According to r²SCAN, rhombohedral AgOsO₃ (No. 167) has a calculated density of 10.18 g/cc, an E_hull (compound itself excluded from the hull) of 100 meV atom⁻¹ and a cohesion energy of 4.65 eV atom⁻¹. Measurements on LiFeO2 (cubic, Fm-3m) find a density of 4.368 g/cm³ (single crystal). At the r²SCAN level, layered LiFeO₂ shows a calculated density of 4.35 g/cc and a cohesion energy of 4.85 eV atom⁻¹. At the r²SCAN level, orthorhombic ordered YGa₀.₅Al₂.₅ (No. 38) shows an atomic volume of 19.5 A^3/atom. In experiments on VO (Fm-3m), the volume is 8.74 Å³/atom (diffraction). According to r2SCAN+U, VO (R-3m) has an atomic volume of 10.1 A^3/atom. At the r²SCAN level, hexagonal TlNi₂SbTe₂ (No. 194) (spin-restricted) shows a compression modulus of 49 GPa. According to PBEsol, orthorhombic Ca₂Pd₄GeAs (No. 31) has an atomic volume of 18.0 A^3/atom. According to r2SCAN+rVV10, Na2Hg3S4 (Ibam) has an E_form of -0.56 eV atom⁻¹. At the r²SCAN level, VRhSb (F-43m) shows a magnetic moment per atom of 0.00 μB/atom. According to PBE, monoclinic SrFeH₈ (No. 11) has a calculated minimum direct energy gap of 2.07 eV. According to r²SCAN, Mg3Cd (P63/mmc) has a G of 25.7 GPa and a Young's modulus E of 65 GPa. At the r2SCAN+rVV10 level, hexagonal Cs₃Hf₂Cl₉ (No. 194) shows a calculated density of 4.31 g/cc, an E_hull (compound itself excluded from the hull) of 64 meV atom⁻¹ and a cohesion energy of 4.23 eV atom⁻¹. At the HSE06 level, tetragonal SrAgSF (No. 129) shows a calculated minimum direct energy gap of 2.28 eV, a calculated density of 5.38 g/cc and an E_hull (compound itself excluded from the hull) of 5 meV atom⁻¹. According to PBE, monoclinic CsBaPS₄ (No. 11) has an E_form of -1.24 eV atom⁻¹. At the r2SCAN+U+rVV10 level, triclinic NaAg₄Mn₂Cl₁₂ (No. 2) shows a calculated band-gap energy of 0.10 eV. At the r²SCAN level, Cu2Te3 (Immm) shows a calculated density of 6.33 g/cc, an E_hull (compound itself excluded from the hull) of 132 meV atom⁻¹, a cohesion energy of 2.85 eV atom⁻¹ and a DOS at EF of 0.33 per eV per atom. At the PBE level, triclinic LiBe₂(BO₃)F₂ (No. 1) shows a magnetic moment per atom of 0.00 μB/atom.